First-principles data

Crystal  Space group  System  experiment  Method  Theoretical band gap Eg [eV]
triclinic Li2AgAuAs4  #1  -  -  DFT-HSE06  0.65
orthorhombic Au3Ag2Zn  #65  under uniaxial strain of -1.5% in the [100] direction  -  optPBE-vdW  0.00
Ti4Rh4AsP3  P-43m  -  -  DFT-HSE06  1.70
monoclinic KRb2Ag3O6  #12  C2/m ordering, 67% unlike pairs  -  DD-r²SCANH  2.94
A15 Mo3Pt  #223  5 GPa  Mo3Pt (A15, Pm-3n) at ambient pressure: band gap 0 eV (a metal, no gap)  HSE12s  0.00
tetragonal ZrSiS (zirconium silicon sulfide)  #129  -3% biaxial strain parallel to (110), zero out-of-plane strain  unstrained ZrSiS (tetragonal layered, P4/nmm): band gap 0 eV (metallic, no gap)  DFT-PBEsol  0.00
rhombohedral Rb2KCu3As2  #166  -  -  DFT-HSE06  2.10
orthorhombic Zr2CrMnCo2  #63  -  -  DFT (LDA)  0.00